First-principles data

Within DFT-r2SCAN, K2LiCuF6 [Fm-3m] is found to have a maximum spin moment within an atomic sphere of 1.22 μ_B. Ba2Ag(BO3)2 [C2/m] was studied in DFT-r2SCAN, where its maximum spin moment within an atomic sphere equals 0.31 μ_B. Within DFT-r2SCAN, Li3Ce2PaSe6 [C2/m] is found to have a maximum spin moment within an atomic sphere of 1.23 μ_B. Fr4CmO4 [#12] was studied in r2SCAN+rVV10, where its maximum spin moment within an atomic sphere equals 5.55 μ_B. Within DFT-r2SCAN, Ti3FeS6 [#163] is found to have a maximum spin moment within an atomic sphere of 3.38 μ_B, a splitting between spin-up and spin-down bands averaged over the top 1 eV of filled states of 0.023 eV, a splitting between spin-up and spin-down bands averaged over the bottom 1 eV of empty states of 0.014 eV and a stabilization energy of the best altermagnetic state over the best competing magnetic state of 6.3 meV per magnetic atom. Within DFT-r2SCAN, K2UOs3O12 [C2] is found to have a maximum spin moment within an atomic sphere of 0.65 μ_B. AlNi4Mn [#12] was studied in DFT-r2SCAN, where its maximum spin moment within an atomic sphere equals 3.44 μ_B. Within r2SCAN+U+rVV10, MnOHBr [#12] is found to have a maximum spin moment within an atomic sphere of 4.21 μ_B. InPdCe [#189] was studied in DFT-r2SCAN, where its maximum spin moment within an atomic sphere equals 0.95 μ_B. OsRb2Br4F2 [#12] was studied in r2SCAN+rVV10, where its maximum spin moment within an atomic sphere equals 0.96 μ_B. BaCuTe2O6 [#15] was studied in r2SCAN+U, where its maximum spin moment within an atomic sphere equals 0.68 μ_B and its stabilization energy of the best altermagnetic state over the best competing magnetic state equals -3.0 meV per magnetic atom. Within DFT-r2SCAN, Rh6CoFe2 [#69] is found to have a maximum spin moment within an atomic sphere of 3.24 μ_B. IrPdAg2F8 [#2] was studied in DFT-r2SCAN, where its maximum spin moment within an atomic sphere equals 0.46 μ_B. FeBaGe3 [#107] was studied in DFT-r2SCAN, where its maximum spin moment within an atomic sphere equals 2.50 μ_B. AlPd5Ti6 [#71] was studied in DFT-r2SCAN, where its maximum spin moment within an atomic sphere equals 0.69 μ_B and its stabilization energy of the best altermagnetic state over the best competing magnetic state equals -18 meV per magnetic atom. Within DFT-r2SCAN, Ir4Rh2RuFe [#123] is found to have a maximum spin moment within an atomic sphere of 3.10 μ_B. WCrN2 [#38] was studied in DFT-r2SCAN, where its maximum spin moment within an atomic sphere equals 2.84 μ_B. Within r2SCAN+U, V3Fe2ZnO11 [#2] is found to have a maximum spin moment within an atomic sphere of 3.86 μ_B. CsCrSnSe4 [Pm] was studied in r2SCAN+rVV10, where its maximum spin moment within an atomic sphere equals 2.91 μ_B. Within r2SCAN+U, Ti4La3SrO12 [#1] is found to have a maximum spin moment within an atomic sphere of 0.65 μ_B and a stabilization energy of the best altermagnetic state over the best competing magnetic state of -85 meV per magnetic atom. ZnRuFe2N [#123] was studied in DFT-r2SCAN, where its maximum spin moment within an atomic sphere equals 2.39 μ_B and its stabilization energy of the best altermagnetic state over the best competing magnetic state equals -187 meV per magnetic atom. Within DFT-r2SCAN, La3Ca2Ge3 [#193] is found to have a maximum spin moment within an atomic sphere of 0.07 μ_B. Ti5Nb2Pd [I4/mmm] was studied in DFT-r2SCAN, where its maximum spin moment within an atomic sphere equals 0.94 μ_B. Within r2SCAN+rVV10, Cm2(C2O4)3·6H2O [#2] is found to have a maximum spin moment within an atomic sphere of 6.52 μ_B. Within DFT-r2SCAN, NaNpN2 [C2/m] is found to have a maximum spin moment within an atomic sphere of 1.69 μ_B. MnPbTlCl5 [#15] was studied in r2SCAN+U+rVV10, where its maximum spin moment within an atomic sphere equals 4.34 μ_B. Experimentally, Cr2TeO6 (P42/mnm) has an ordered moment of 2.45 μB (for Cr, at 4.2 K, by neutron diffraction). Cr2TeO6 [P42/mnm] was studied in r2SCAN+U, where its maximum spin moment within an atomic sphere equals 2.40 μ_B and its stabilization energy of the best altermagnetic state over the best competing magnetic state equals -7.8 meV per magnetic atom. Within DFT-r2SCAN, Ga3RhCo2Hf3 [#189] is found to have a maximum spin moment within an atomic sphere of 0.95 μ_B, a splitting between spin-up and spin-down bands averaged over the top 1 eV of filled states of 0.013 eV, a splitting between spin-up and spin-down bands averaged over the bottom 1 eV of empty states of 0.005 eV, a maximum spin polarisation of the current of 0.0 % and a stabilization energy of the best altermagnetic state over the best competing magnetic state of 9.7 meV per magnetic atom. Within r2SCAN+U, Ag3CuF6 [P-1] is found to have a maximum spin moment within an atomic sphere of 0.83 μ_B. Within DFT-r2SCAN, SnPd6Mn5 [#10] is found to have a maximum spin moment within an atomic sphere of 4.17 μ_B. Within DFT-r2SCAN, SrGe2F11 [#46] is found to have a maximum spin moment within an atomic sphere of 0.44 μ_B, a splitting between spin-up and spin-down bands averaged over the top 1 eV of filled states of 0.003 eV, a splitting between spin-up and spin-down bands averaged over the bottom 1 eV of empty states of 0.00 eV and a stabilization energy of the best altermagnetic state over the best competing magnetic state of 0.0 meV per magnetic atom. Within r2SCAN+rVV10, Cr2K2GeSe6 [#12] is found to have a maximum spin moment within an atomic sphere of 2.86 μ_B.